Computed values

When In$_6$P$_5$As (Pmm2, no. 25) is calculated with GFN1-xTB (tight binding) (remark: without LO-TO splitting), the highest zone-center phonon is 348 cm-1.

When CuAlSn$_2$O$_6$ (R3, no. 146) is calculated with rigid-ion Morse (force field) (remark: without LO-TO splitting), the highest zone-center phonon is 815 cm-1.

We ran DFT (PBE) on C15 HfNi$_2$ (remark: without LO-TO splitting) and found that its highest zone-center phonon is 342 cm-1.

When CuAu-ordered Ga2SbAs (P-4m2) is calculated with optB88-vdW (remark: without LO-TO splitting), the highest zone-center phonon is 234 cm-1.

We ran DFT-LDA on Zn2AsBr (R3m) (+1.5% uniaxial strain parallel to [11-20]) (remark: without LO-TO splitting) and found that its highest zone-center phonon is 277 cm-1.

When Pb$_2$ZrSnO$_6$ (P4/mmm, no. 123) (cell parameters taken from Ba$_2$ZrSnO$_6$) is calculated with DFT (PBEsol) (remark: without LO-TO splitting), the highest zone-center phonon is 697 cm-1.

We ran DFT (PBEsol) on hexagonal La2O2S (P-3m1) (remark: without LO-TO splitting) and found that its highest zone-center phonon is 404 cm-1.

When rock-salt ScSe (Fm$\bar{3}$m, no. 225) is calculated with PET-MAD-S 1.6 (machine-learned potential) (remark: without LO-TO splitting), the highest zone-center phonon is 249 cm-1.

When a sheet of MoSSe (-2% biaxial strain in its plane) is calculated with Stillinger-Weber (force field) (remark: without LO-TO splitting), the highest zone-center phonon is 480 cm-1.

We ran vdW-DF-C09 on NiCu2 (Fm-3m) (remark: without LO-TO splitting) and found that its highest zone-center phonon is 301 cm-1.

We ran DFT-LDA on Pb$_3$Si (R3m, no. 160) (remark: without LO-TO splitting) and found that its highest zone-center phonon is 284 cm-1.

Experiment gives GaN (P63mc) a highest zone-centre phonon of 692 cm⁻¹ (300 K, inelastic x-ray scattering). We ran DFT (PBEsol) on GaN (remark: without LO-TO splitting) and found that its highest zone-center phonon is 678 cm-1.

When AgNbS$_3$ (R3c, no. 161) is calculated with DFT (PBEsol) (remark: without LO-TO splitting), the highest zone-center phonon is 431 cm-1.

We ran PET-OMat-S (machine-learned potential) on MnCo$_2$Pd (P4mm, no. 99) (remark: without LO-TO splitting) and found that its highest zone-center phonon is 251 cm-1.

When GaAl2NP2 (P3m1) is calculated with DFT (PBE) (remark: without LO-TO splitting), the highest zone-center phonon is 559 cm-1.

When ordered InAs$_{0.5}$Sb$_{0.5}$ (P$\bar{4}$m2, no. 115) is calculated with PET-MAD-S 1.6 (machine-learned potential) (remark: without LO-TO splitting), the highest zone-center phonon is 205 cm-1.